Computed values

As measured, PbS (Fm-3m) has a volume of 25.98 Å³/atom (200 K, diffraction).
Task: estimate the PET-OMAD-S (machine-learned potential) result for galena (lead(II) sulfide) (space group Fm-3m) (initial structure: rock salt).
Answer: average volume per atom 26 Å³ per atom

Task: estimate the DFT (PBEsol) result for InAl2PAs2 (space group I-4m2) (biaxially strained by +0.75% in the (001) plane).
Answer: average volume per atom 24 Å³ per atom

Q: What does DFT (PBEsol) give for delta-Al3Ni2 (space group P-3m1)?
A: The average volume per atom is 13 Å³ per atom.

Q: What does PET-OMat-S (machine-learned potential) give for NbV (space group Pm-3m)?
A: The average volume per atom is 16 Å³ per atom.

When unstrained SiS2 (Ibam) is measured, the volume is 24.65 Å³/atom (diffraction).
Task: estimate the PBEsol+D3 result for orthorhombic silicon disulfide (space group Ibam) (uniaxial strain ∥ [100]: +2.4%).
Answer: average volume per atom 23 Å³ per atom

As measured, CdSe (P63mc) has a volume of 28.05 Å³/atom (diffraction).
Task: estimate the PET-OMAD-S (machine-learned potential) result for wurtzite cadmium selenide.
Answer: average volume per atom 28 Å³ per atom

In experiments on V3Ir (Pm-3n), the volume is 13.70 Å³/atom (diffraction).
Task: estimate the CHGNet 0.3.0 (machine-learned potential) result for A15 V3Ir (space group Pm-3n).
Answer: average volume per atom 14 Å³ per atom

Task: estimate the PW91 result for B20 PtAl (space group P213) (at p = 1.5 GPa).
Answer: average volume per atom 15 Å³ per atom

Task: estimate the PET-OMAD-S (machine-learned potential) result for CaGa (space group Cmcm).
Answer: average volume per atom 25 Å³ per atom

Q: What does DFT (PBEsol) give for MgZnSSe (space group P3m1)?
A: The average volume per atom is 22 Å³ per atom.

When unstrained Zn (P63/mmc) is measured, the volume is 15.21 Å³/atom (diffraction).
Q: What does r2SCAN meta-GGA give for hcp zinc (space group P63/mmc) (biaxially strained by -1.2% in the (0001) plane)?
A: The average volume per atom is 14 Å³ per atom.

Q: What does r2SCAN meta-GGA give for Ba2MgWSe6 (space group Fm-3m)?
A: The average volume per atom is 27 Å³ per atom.

Q: What does SevenNet-l3i5 (machine-learned potential) give for HfTi2C3 (space group I4/mmm)?
A: The average volume per atom is 11 Å³ per atom.

Measurements on unstrained SiO2 (P3121) find a volume of 12.58 Å³/atom (diffraction).
Task: estimate the DFT (PBE) result for low quartz (silica) (biaxially strained by -2.4% in the (0001) plane).
Answer: average volume per atom 12 Å³ per atom

Task: estimate the DFT (PBEsol) result for RuAg (space group R-3m).
Answer: average volume per atom 15 Å³ per atom

Measurements on Sc (P63/mmc) at ambient pressure find a volume of 24.97 Å³/atom (diffraction).
Task: estimate the DFT (PBE) result for α-scandium (at p = 6 GPa).
Answer: average volume per atom 22 Å³ per atom

When unstrained PbTiO3 (P4mm) is measured, the volume is 12.68 Å³/atom (298 K, diffraction).
Task: estimate the DFT (PBEsol) result for tetragonal PTO (space group P4mm) (biaxially strained by +2% in the (001) plane).
Answer: average volume per atom 13 Å³ per atom

In the lab, unstrained LaC2 (I4/mmm) shows a volume of 16.95 Å³/atom (diffraction).
Q: What does r2SCAN+SOC give for CaC2-type lanthanum dicarbide (biaxially strained by -1.2% in the (001) plane)?
A: The average volume per atom is 17 Å³ per atom.

Q: What does DFT (PBEsol) give for C14 YOs2 (space group P63/mmc)?
A: The average volume per atom is 18 Å³ per atom.

Measurements on Na2S (Fm-3m) find a volume of 23.39 Å³/atom (diffraction).
Q: What does PBE+D3 give for antifluorite sodium sulphide (space group Fm-3m)?
A: The average volume per atom is 22 Å³ per atom.

Q: What does MACE-MPA-0 (machine-learned potential) give for L10 NiCu?
A: The average volume per atom is 11 Å³ per atom.

Task: estimate the PET-OMat-S (machine-learned potential) result for ScAlN2 (space group R3m).
Answer: average volume per atom 13 Å³ per atom

Q: What does GFN1-xTB (tight binding) give for InAl2P2As (space group I-4m2) (biaxially strained by -1.5% in the (001) plane)?
A: The average volume per atom is 23 Å³ per atom.

Measurements on MgSiO3 (R-3) at ambient pressure find a volume of 8.75 Å³/atom (diffraction).
Q: What does DFT (PBE) give for akimotoite (magnesium metasilicate) (space group R-3) (at p = 12 GPa)?
A: The average volume per atom is 9 Å³ per atom.